DFT results

BaPbOsO₆ in P312, neutral oxygen self-interstitial, 27-atom cell, chemical potentials of the pure elements by PBEsol (remark: doubtful) -> formation energy E_f 0.63 eV
Li₂AgAsSe₃S in Cm by HSE06 -> harmonic average of the effective mass of holes over crystal directions 1.181 m0, alloy formation enthalpy from the I-42m parent compounds Li₂AgAsS₄ and Li₂AgAsSe₄ 1.334 meV per atom
NaPt₃O₄ in Pm-3n, substitutional manganese impurity at the platinum site, on 1 of 12 sublattice sites by PBEsol -> energy of substitution -2.31 eV
Ag2Cr2TiSe6 in P-31m, (10-10) surface, 16.3 Å film by r2SCAN -> mean NN distance 2.542 Å, z_max − z_min of the slab's atomic positions 15.04 Å, min. internuclear distance 2.410 Å
ordered Ba₀.₅Sr₁.₅Zn in C2/m by PET-OMat-S (machine-learned potential) -> polycrystalline shear modulus in the Voigt-Reuss-Hill approximation 7.52 GPa, E_VRH 19.36 GPa, Poisson's ratio (Hill) 0.288, speed of sound (longitudinal, polycrystalline) 2.681 km s⁻¹, isotropic aggregate VS 1.463 km s⁻¹, Debye temperature ΘD from the average sound velocity 139.9 K
PbCdSTe(11-20) surface in R3m, 4.2 Å thick by PBEsol -> VBM depth below vacuum 5.11 eV
Pt₂NiCu₃(0 0 1) surface in I4₁/amd, 16.5 Å thick by HSE06 (remark: doubtful: it includes the strain energy of another functional's geometry) -> γ_surf 1.74 J/m^2
Sr2Pd2Zn3 in C2/m, (010) surface, 10.3 Å film by HSEsol -> calculated VBM–CBM gap 0.00 eV
MnTiF6 in Fm-3m, (001) surface, 7.9 Å film by r2SCAN+rVV10 -> γ_surf 0.34 J/m^2
Co₄PdNi₃ in C2/m, neutral vacant palladium site, calculated in a cell of 32 atoms by r2SCAN -> electronic density of states near the Fermi level (within about 0.4 eV) 0.983 states/eV per atom, spin polarization ratio near the Fermi energy -71.80 %, total spin moment ms of the cell 39.87 Bohr magnetons, maximum spin magnetic moment on a single atom 2.056 Bohr magnetons
NbVS₅ in P2₁/m, 2D form, 1L by vdW-DF2 -> electronic density of states near the Fermi level (within about 0.2 eV) 0.404 states/eV per atom
BaPd₆Si₄ in P-6m2, neutral silicon-on-palladium antisite (11-fold site), 33-atom cell, chemical potentials of the pure elements by HSE06 (remark: doubtful: it includes the strain energy of another functional's geometry) -> formation energy E_f 2.50 eV
BaIrGa₂ in P6₃/mmc by r2SCAN -> enthalpy of formation -0.58 eV/atom
Y6GaTe5 in C2/m by PBEsol -> electronic density of states near the Fermi level (within about 0.4 eV) 0.421 states/eV per atom
Co2PtTe6 in P-31m, (11-20) surface, 13.4 Å film by HSE06 -> electronic density of states near the Fermi level (within about 0.2 eV) 0.526 states/eV per atom
HfNi6Ge6 in P6/mmm by PET-OMat-S (machine-learned potential) (remark: without LO-TO splitting) -> ω_max(Γ) 329 cm-1
Y₄Ga₃Au in Cm by PET-OMAD-S (machine-learned potential) -> bulk modulus K 69 GPa
Sc2IrAl in P4/mmm, (110) surface, 11.6 Å film by PBEsol -> electron work function 4.04 eV
MgScPd5Pt in I212121 by MACE-MPA-0 (machine-learned potential) -> atomic volume 16.1 Å^3/atom
copper in Fm-3m, beryllium substitutional, with 6.25% beryllium by SOGGA -> electronic density of states near the Fermi level (within about 0.4 eV) 0.300 states/eV per atom
LaAuIn, (001)-oriented slab, ~12 Å thick, indexed on the ordered crystal's axes by AM05 -> electron work function 2.54 eV
Fe3Ge in Fm-3m, (110) surface, 6.0 Å film by r2SCAN -> electronic density of states near the Fermi level (within about 0.2 eV) 0.685 states/eV per atom, spin polarization ratio near the Fermi energy -55.32 %, maximum spin magnetic moment on a single atom 2.774 Bohr magnetons
La₃NOS₂ in C2/m, substitutional chlorine impurity at the sulfur site (6-fold site), on 1 of 8 sublattice sites by PBEsol -> energy of substitution 0.30 eV
stannite Cu2ZnGeSe4 in I-42m, Si substituting for Se, 1 in 16 by r2SCAN -> energy of substitution 2.31 eV
In₂Ga₃As₃Sb₂(0 1 0) surface in Cm, 6.4 Å thick by PET-OMat-S (machine-learned potential) -> γ_surf 0.45 J/m^2
InAl4P5 in I-4, (100) surface, 17.5 Å film by r2SCAN+D3(BJ)-ATM -> EA 4.22 eV
Fr2MgSeS in Ima2 by LC-ωPBE -> calculated VBM–CBM gap 7.57 eV
ordered Ga₀.₂Al₀.₈N in Cm, neutral vacant nitrogen site (site 5 of 5), calculated in a cell of 50 atoms by HSE06 -> calculated widest DOS gap near the Fermi level EF 2.940 eV, calculated energy separation between the highest filled and lowest empty states 0.539 eV, total spin moment ms of the cell 1 Bohr magnetons, maximum spin magnetic moment on a single atom 0.078 Bohr magnetons
MgZn₂O₃ in P-3m1 by HSE06 -> calculated widest DOS gap near the Fermi level EF 3.431 eV, calculated energy separation between the highest filled and lowest empty states 3.431 eV; vs observed: MgZn2O3 (alloy, P63mc): band gap = 3.99 eV (film, optical transmission)
Pt₅S₃Se₅Te₂ in P3m1, substitutional arsenic impurity at the sulfur site (site 3 of 3), on 1 of 9 sublattice sites by SevenNet-l3i5 (machine-learned potential) (remark: doubtful: it includes the strain energy of another functional's geometry) -> energy of substitution -0.08 eV
VPtSe₃Te in Pm, 2D form, 2-layer slab by LDA -> net spin moment 0.14 Bohr magnetons per atom
Ca₂MoO₅(1 0 0) surface in C2, 4.3 Å thick by HSEsol -> VBM depth below vacuum 5.72 eV